According to GGA-PBEsol, Ta₃NbC₄ [#12] has an average volume per atom of 11.0 Å³ per atom.
According to r²SCAN, NaLi₃H₄ [#47] (remark: doubtful) has an average volume per atom of 9.5 Å³ per atom.
At the rVV10 level, FeC₂N₂S₂ [#2] (-1.6% biaxial strain parallel to (001)) shows an average volume per atom of 15.3 Å³ per atom. Measurements on unstrained FeC2N2S2 (C2/m) find a volume of 16.92 Å³/atom (10 K, diffraction).
At the GGA-PBE level, PbGa₂O₄ [#9] (+1.5% biaxial strain parallel to (001)) shows an average volume per atom of 16.2 Å³ per atom. When unstrained PbGa2O4 (P1) is measured, the volume is 15.07 Å³/atom (diffraction).